Computed values

r2SCAN meta-GGA gives CuPb2Sn in I4/mcm a volume per atom of 25 A^3/atom.

a learned potential, on slabs that it relaxed and DFT didn't gives La4Ni2GaSi3BrF in R3m a weighted surface energy ⟨γ⟩ from the Wulff construction (slabs optimised with an ML potential, not with DFT) of 0.61 J/m^2, a relative area of the predominant {hkl} family on the equilibrium crystal shape (ECS), from MLIP-optimized slabs without DFT reoptimization of 65 %, a flatness of the equilibrium crystal shape from slabs relaxed with a machine-learning potential rather than DFT of 3.73, a Wulff shape elongation (MLIP-relaxed slabs, no DFT relaxation) of 1 and a sphericity of the equilibrium crystal shape from slabs relaxed with a machine-learning potential rather than DFT of 0.69.

HSE06 hybrid DFT predicts that Ru<sub>4</sub>TeSe<sub>7</sub> in R3, no. 146 has a theoretical energy band gap of 1.1 eV.

r2SCAN meta-GGA predicts that a (101) slab of CuAgAl in P2/m, no. 10 has an E<sub>vac</sub> − E<sub>F</sub> of 4.3 eV.

r2SCAN meta-GGA predicts that IrMo<sub>2</sub>O<sub>6</sub> in P4<sub>2</sub>/mnm, no. 136 has a volume per atom of 11 A^3/atom.

r2SCAN meta-GGA gives LaNi2Ru3 in P6/mmm a bulk elastic modulus of 182 GPa.

r2SCAN meta-GGA gives NbRuAs in Pnma, no. 62 a net spin moment of 0.0 Bohr magnetons per atom.

G0W0 from r2SCAN gives Y<sub>4</sub>O<sub>5</sub>Se in P-3m1, no. 164 (start: r²SCAN) a G0W0-corrected r2SCAN minimum direct band gap of 4.20 eV and a minimum direct gap minus fundamental gap from G0W0 on top of r2SCAN of 0.14 eV.

r2SCAN meta-GGA gives B19 WIr in Pmma, no. 51 a volume per atom of 15 A^3/atom. Measurements on it find a volume of 14.78 Å³/atom (diffraction).

r2SCAN+rVV10 predicts that a (01-15) slab of Ba<sub>2</sub>Mg<sub>2</sub>Sb<sub>2</sub>Te in R-3m, no. 166 has an E<sub>surf</sub> of 0.5 J/m^2.

r2SCAN+rVV10 gives GdSb<sub>18</sub>As<sub>5</sub>S<sub>36</sub> in P1, no. 1 (remark: the magnetic order is undecided) a maximum magnetic moment on an individual atom of 6.97 Bohr magnetons, a J<sub>s</sub> of 0.06 T and an energy of the lowest non-ferromagnetic order relative to the ferromagnetic state of 0.0 meV per magnetic atom.

r2SCAN meta-GGA gives a neutral O-site vacancy in NaRuO<sub>4</sub> in I4<sub>1</sub>/a, no. 88 (under oxygen-rich conditions) a defect formation energy of 0.9 eV.

r2SCAN meta-GGA gives Y<sub>5</sub>Hf<sub>3</sub>N<sub>8</sub> in R-3m, no. 166 a net spin moment of 0.0 Bohr magnetons per atom.

r2SCAN meta-GGA predicts that AcAgO3 in Pnma has a net spin moment of 0.0 Bohr magnetons per atom.

r2SCAN meta-GGA gives Na<sub>3</sub>TlLa<sub>4</sub>Se<sub>8</sub> in R-3m, no. 166 an enthalpy of formation of -1.9 eV atom⁻¹.

r2SCAN meta-GGA predicts that the (11-20) surface of Zr2W3Si in P63/mmc has an E<sub>vac</sub> − E<sub>F</sub> of 3.7 eV.

r2SCAN meta-GGA predicts that Ta<sub>2</sub>NiAl<sub>3</sub> in P6<sub>3</sub>/mmc, no. 194 has an enthalpy of formation of -0.5 eV atom⁻¹.

r2SCAN meta-GGA predicts that a (113) slab of Zr<sub>3</sub>As in Cmcm, no. 63 has an E<sub>surf</sub> of 1.8 J/m^2.

HSE06 hybrid DFT predicts that WSeS in P-3m1 has a theoretical lowest direct bandgap of 2.10 eV. When WSeS (alloy, P63/mmc) is measured, the optical gap is 1.77 eV (1 layer, micro-photoluminescence peak).

HSE06 hybrid DFT gives In<sub>3</sub>AlAs<sub>4</sub> in P-43m, no. 215 a volume per atom of 27 A^3/atom.

r2SCAN meta-GGA predicts that a (211) slab of TaRe in Pm-3m, no. 221 has an E<sub>surf</sub> of 3.7 J/m^2.

r2SCAN meta-GGA predicts that a (001) slab of Mg<sub>16</sub>Sb<sub>8</sub>N<sub>23</sub>F in P1, no. 1 (remark: may be polar) has an E<sub>surf</sub> of 1.5 J/m^2.

HSE06 hybrid DFT predicts that Be2GeSiAs4 in P21 has a theoretical lowest direct bandgap of 1.54 eV.

r2SCAN+rVV10 predicts that Bi<sub>2</sub>Cd<sub>3</sub>OF<sub>10</sub> in Pm, no. 6 has a ρ of 7.39 g/cc, an energy above the convex hull of competing phases of 86 meV per atom and a cohesive energy of 3.69 eV atom⁻¹.